First-principles data

According to DFT-LDA, GeBiSb3Se7 in P3m1 has a theoretical bandgap energy of 0.0 eV.
In experiments on unstrained LiNbO3 (R3c), the band gap is 3.88 eV (UV absorption edge). At the PBE0@PBE level, ferroelectric lithium metaniobate in R3c (-1% uniaxial strain parallel to [11-20]) shows a theoretical bandgap energy of 6.1 eV.
At the PBEsol+D3(BJ) level, a 2D sheet of ordered AlSe0.5S0.5 shows a theoretical bandgap energy of 1.9 eV.
According to HSE06 hybrid DFT, Cd2AsBr in P3m1 (+1% biaxial strain parallel to (0001)) has a theoretical bandgap energy of 0.0 eV.